Computed values

Compound  Symmetry  Method  Result  experiment
IrReAs₂Te₂  P2₁  r²SCAN+rVV10  E_f -0.2 eV per atom  -
SnSbTe₄  P3̄m1  r²SCAN+rVV10  E_f -0.1 eV per atom  -
YB₂C₂  Pbcn  r²SCAN  E_f -0.4 eV per atom  -
Ga2AsSeBr  Pmn21  HSE  calculated minimum direct energy gap 2.26 eV; mass density 4.35 g/cm3; formation energy with respect to competing phases 2 meV per atom  -
NaPa3O8  Pm-3m  r²SCAN+rVV10  mass density 9.23 g/cm3; formation energy with respect to competing phases -119 meV per atom; cohesive energy 7.45 eV per atom  -
CuAs₂Cl  R3m  r²SCAN  net spin moment 0.0 μ_B/atom  -
ScTcAl₂  Fm3̄m  r²SCAN  volume per atom 16 Å³ per atom  -
A15 Mo3Sn  Pm-3n  r²SCAN  E_f 0.1 eV per atom  -
CsCl·3H₂O  P6̄  HSE  calculated energy band gap 6.6 eV  -
lanthanum chromite  Pnma  HSE  calculated minimum direct energy gap 4.44 eV  optical gap = 3.4 eV (orthorhombic, optical measurement)
Rb₃Co₂H₉  P3̄m1  r²SCAN  net spin moment 0.0 μ_B/atom  -
CaMoO₃  Imma  r²SCAN  maximum local magnetic moment 0.86 μB; J_s 0.00 T; abs((N_↑ − N_↓)/(N_↑ + N_↓)) at E_F 0.0 %; lowest energy among non-FM spin configurations, referenced to FM -101 meV per magnetic atom  -
orthorhombic silver chromate  -  HSE  calculated energy band gap 2.4 eV  band gap = 1.75 eV (powder)
Li₄Mg₂CS₂  P3̄m1  HSE  calculated energy band gap 1.9 eV  -
MnSbS₂Br  C2/m  r²SCAN+rVV10  maximum eigenvalue of the hole effective-mass tensor 4.55 m_e; VB1–VB2 splitting at the VBM 0.22 eV; closest approach in energy of the next band to the lowest conduction band in the vicinity of the CBM 0.31 eV; smallest separation ΔE_min to the next band for near-edge hole states 0.15 eV  -
rubidium dititanate  C2/m  r²SCAN+rVV10  calculated energy band gap 3.9 eV  -